We ran DFT-PBEsol on ordered W0.75Mo0.25Si2 [C2/m] and found that its volume is 13.4 Å³ per atom. When hexagonal close-packed lutetium is calculated with DFT-PBEsol, the volume is 27.5 Å³ per atom. Experimentally, it has a volume of 29.69 Å³/atom (diffraction). When ordered HfGe0.5Si0.5O4 [I-4] (-1.2% isotropic strain within the (110) plane) is calculated with MACE-MPA-0 (machine-learned potential), the volume is 10.1 Å³ per atom. When SnSi2Ge3 [P3m1] (uniaxial [1-100] strain of +1.6%) is calculated with PET-OMAD-S (machine-learned potential), the volume is 23.7 Å³ per atom.